DFT results

[r2SCAN] Co2 Ge2 La2 N1 (#12): electrons per atom (filled shells, Ge 4s) = 1.4, band centre from the Fermi level (filled shells, Ge 4s) = -8.84 eV, electrons per atom (filled shells, Ge 4p) = 2.9, band centre from the Fermi level (filled shells, Ge 4p) = -2.77 eV, electrons per atom (filled shells, N 2p) = 4.0, band centre from the Fermi level (filled shells, N 2p) = -4.58 eV
[r2SCAN] Ho2Re3Si5 (holmium rhenium silicide) (#128) (remark: metallic, and in good metals electrons carry most of the heat): bulk over shear modulus = 1.85, longitudinal sound speed = 5.43 km/s, transverse sound speed = 3.04 km/s, mean sound speed = 3.39 km/s, Debye temperature = 397 K, minimum lattice thermal conductivity = 0.99 W/(m K)
[r2SCAN] Ru2CrAl intermetallic (#123): interband ε2 (3 eV) = 27, interband ε2 (5 eV) = 8.3
[r2SCAN] Nb5V intermetallic (#65): net magnetic moment = 0.00 μB/atom
[r2SCAN+rVV10] Rb2K3US6 (rubidium potassium uranium sulfide) (#12): band centre from the Fermi level (filled shells, U 5f) = -0.92 eV, electrons per atom (filled shells, S 3p) = 4.7, band centre from the Fermi level (filled shells, S 3p) = -1.25 eV
[r2SCAN+rVV10] Ba3Au2Zn2As4 (P-3m1): shear modulus = 34.3 GPa, Young's modulus = 86.6 GPa, Poisson ratio = 0.26, density = 7.22 g/cm³, hydrostatic bulk modulus = 59.8 GPa, universal anisotropy index = 0.13
[r2SCAN] Ca3Zn3In8 intermetallic (#71): plasma frequency = 4.27 eV, rms Fermi velocity = 7.15 ×10⁵ m/s, resistivity times mean free path = 20.6 ×10⁻¹⁶ Ω m², lowest plasma frequency = 4.18 eV, highest plasma frequency = 4.33 eV, resistivity times mean free path along best axis = 19.2 ×10⁻¹⁶ Ω m²
[r2SCAN] Y3Pt2 intermetallic (#127): mean Bader charge (Y) = 1.47 e, mean Bader charge (Pt) = -2.21 e
[r2SCAN] ScMn6GaSn5 intermetallic (#187): quadrupole coupling size (Mn) = 37.8 MHz, highest NQR line (Mn) = 10.7 MHz, field gradient Vzz (Ga) = -9.49 ×10²¹ V/m², field gradient's asymmetry (Ga) = 0.36, quadrupole coupling size (Ga) = 39.3 MHz, highest NQR line (Ga) = 20.1 MHz
[r2SCAN] Au2P7 (C2/m): mean electron effective mass = 0.60 m_e
[HSE06] MgCoPdO4 (magnesium cobalt palladium oxide) (#74): sizes of the largest moments within atomic spheres (Co) = 2.62 μB, sizes of the largest moments within atomic spheres (O) = 0.11 μB
[r2SCAN] Ca3Cu4Zn4 (Immm): unscreened plasma energy of free electrons = 5.51 eV, least unscreened plasma energy over polarisations = 5.23 eV, lowest plasmon = 11.07 eV, plasmonic quality −ε1/ε2 at 633 nm = 1.9, sunlight absorbed by an opaque piece = 21 %, daylight through a 10 nm film = 40 %
[r2SCAN+U] Co1 Ni2 O6 Sb1 (#1): electron density of states mass = 9.5 m_e, effective density of conduction states at 300 K = 7.4e+20 per cm³, distance to the next conduction band of its spin = 0.20 eV, hole mass = 6.6 m_e, hole density of states mass = 7.4 m_e, effective density of valence states at 300 K = 5.1e+20 per cm³
[r2SCAN] 54R-ZnS (#160): mean electron effective mass = 0.22 m_e; vs observed: ZnS (F-43m): electron mass 0.2 m_e (infrared cyclotron resonance in pulsed fields)
[r2SCAN+rVV10] Pb2(HF2)(PF6)F2 (P-1): hole density of states mass = 4.1 m_e, effective density of valence states at 300 K = 2.1e+20 per cm³, distance to the next valence band = 0.53 eV
[r2SCAN+rVV10] F4 O1 Te1 Tl2 (#63): electrons per atom (filled shells, Te 5p) = 1.7, band centre from the valence band top (filled shells, Te 5p) = -4.34 eV, electrons per atom (filled shells, O 2p) = 4.9, band centre from the valence band top (filled shells, O 2p) = -1.49 eV, electrons per atom (filled shells, F 2p) = 5.6, band centre from the valence band top (filled shells, F 2p) = -3.60 eV
[r2SCAN] ZrCoIrSn intermetallic (#216): interband ε2 (3 eV) = 24, interband ε2 (5 eV) = 14
[r2SCAN] LaIr3Pd2 intermetallic (#191): elastic constant (C11) = 304 GPa, elastic constant (C12) = 175 GPa, elastic constant (C13) = 134 GPa, elastic constant (C33) = 360 GPa, elastic constant (C44) = 86.8 GPa
[r2SCAN] Mg2 Ni1 Pd1 Rh2 Zn2 (#115): absorption of a small sphere in water (400 to 700 nm) = 20 μm²/μm³, absorption of a small sphere in water (700 to 1350 nm) = 5.8 μm²/μm³
[r2SCAN] Mg1 O8 P2 Sn1 Sr1 (#2): elastic constant (C45) = -7.0 GPa, elastic constant (C46) = -4.8 GPa, elastic constant (C56) = 7.7 GPa
[HSE06] Cu1 Mg1 O7 P2 (#2): sizes of the largest moments within atomic spheres (Cu) = 0.79 μB
[r2SCAN] Ag2Cd3P10 (silver cadmium phosphide) (#160): volume = 20.8 Å³/atom
[r2SCAN+rVV10] Ba3Ga2Se6 (barium gallium selenide) (#15): band centre from the valence band top (filled shells, Se 4p) = -1.70 eV
[r2SCAN+rVV10] C10H12F8 (P21/c): mean Bader charge (C) = 0.48 e, mean Bader charge (H) = 0.05 e, mean Bader charge (F) = -0.68 e
[r2SCAN shifted to the HSE06 gap] LiGdCu2F8 (lithium gadolinium copper fluoride) (#23): refractive index at long wavelengths = 1.51, electronic permittivity = 2.29, refractive index at 589 nm = 1.52, birefringence at long wavelengths = 0.028, birefringence at 589 nm = 0.029, Abbe number = 81
[HSE06] SnTe2S6 (C2/m): calculated least direct gap = 1.49 eV, calculated band gap with spin-orbit coupling = 1.13 eV, calculated least direct gap with spin-orbit coupling = 1.42 eV
[r2SCAN+U] NiNb2O6 (nickel niobium oxide) (#60): hole mass (along c) = 1.6 m_e, hole mass (along a) = 7.6 m_e, hole mass (along b) = 12 m_e
[r2SCAN+rVV10] Y2BiSe (yttrium bismuth selenide) (#166): resistivity times mean free path along worst axis = 23.0 ×10⁻¹⁶ Ω m²
[r2SCAN] CaPt2GaGe (calcium platinum gallium germanide) (#129): permittivity at 633 nm (ε1) = -11, permittivity at 633 nm (ε2) = 13
[r2SCAN] Ti2CuIn (P4/mmm): states at the Fermi level per eV per atom of its element (Ti 3d) = 0.91, states at the Fermi level per eV per atom of its element (Cu 3d) = 0.13, states at the Fermi level per eV per atom of its element (In 5s) = 0.019, states at the Fermi level per eV per atom of its element (In 5p) = 0.15
[r2SCAN] GdScS3 (gadolinium scandium sulfide) (#62): gap slope with pressure = -8.8 meV/GPa, calculated gap slope with log volume = 0.69 eV, calculated least direct gap slope with log volume = 0.69 eV, log moment slope with log volume = 0.01, hydrostatic bulk modulus = 78.3 GPa
[r2SCAN+rVV10] mitrofanovite Pt3Te4 (R-3m): permittivity at 633 nm (ε1) = -7.6, permittivity at 633 nm (ε2) = 28